Calculations on antiperovskite Fe3RhN (space group Pm-3m, #221) with r2SCAN meta-GGA yield an unscreened Drude plasma energy of 3.29 eV, a lowest volume plasmon energy E_p of 9.29 eV, a solar absorptance of an opaque sample of 45 %, a VLT (10 nm film) of 22 % and a mean ε2 over 800–2500 nm (interband only, no Drude term) of 36.
With r2SCAN meta-GGA, we obtain for As4 Sc1 Y2 Zr1 (space group P2/m, #10) an Im ε_inter at ħω = 3 eV of 11 and an Im ε_inter at ħω = 5 eV of 9.3.
With r2SCAN+rVV10, we obtain for C14H10CuN2O8 (space group P-1, #2) a shortest N–H bond length of 1.04 Å, a shortest H–C bond length of 1.08 Å, a shortest C–O bond length of 1.23 Å, a smallest carbon–carbon separation d_min of 1.38 Å and a shortest Cu–O bond length of 1.92 Å.
Calculations on Al2 Cl8 Cs1 K1 (space group R-3, #148) with HSE06 hybrid DFT yield a theoretical smallest direct gap of 7.01 eV and a bandgap calculated with spin–orbit coupling (SOC) of 6.98 eV.
Calculations on La4 Sb1 Te7 (space group P-4m2, #115) with r2SCAN+rVV10 yield an antimony 5p band centre (filled states only, Fermi level at zero) of -2.59 eV, a 5s-projected electron count per Te site in the occupied bands of 1.7, a tellurium 5s band centre (filled states only, Fermi level at zero) of -11.28 eV, a 5p-projected electron count per Te site in the occupied bands of 4.3 and a tellurium 5p band centre (filled states only, Fermi level at zero) of -2.92 eV.
Calculations on La3 Ru1 (space group Cmcm, #63) with r2SCAN meta-GGA yield a ρλ along the worst axis of 24.1 ×10⁻¹⁶ Ω m².
Calculations on BaZnO2 (space group Cmcm) with r2SCAN meta-GGA yield a 44 component of the elastic stiffness tensor in Voigt notation of 36.1 GPa, a 55 component of the elastic stiffness tensor in Voigt notation of 44.1 GPa and a 66 component of the elastic stiffness tensor in Voigt notation of 49.5 GPa.
With r2SCAN meta-GGA, we obtain for Mo3NiRh4 (space group I4/mmm) an E_form of -0.16 eV/atom.
With HSE06 hybrid DFT, we obtain for F3 Sb1 (space group Ama2, #40) a theoretical bandgap of 5.86 eV. When it is measured, the optical gap is 4.3 eV (UV-vis-NIR absorption edge).
Calculations on Au1 Ta1 Zn2 (space group P4mm, #99) with r2SCAN meta-GGA yield a perceptual lightness L* of 79, a CIE a* of 0.00, a colour coordinate b* of 5 and a colour coordinate C* (CIELAB) of 5.
Calculations on Ag1 Al8 Pd2 (space group C2/m, #12) with r2SCAN meta-GGA yield an avg. Bader charge (Pd) of -3.05 e and an avg. Bader charge (Ag) of -1.54 e.
Calculations on Cr2 Fr1 Ga1 O8 (space group P-3, #147) with r2SCAN+U yield a 4s-projected electron count per Ga site in the occupied bands of 0.4, a normalized first moment of the occupied Ga 4s projected density of states about the VBM of -6.25 eV, a 4p-projected electron count per Ga site in the occupied bands of 0.7, a normalized first moment of the occupied Ga 4p projected density of states about the VBM of -4.29 eV, a 3d-projected electron count per Cr site in the occupied bands of 3.9 and a normalized first moment of the occupied Cr 3d projected density of states about the VBM of -3.51 eV.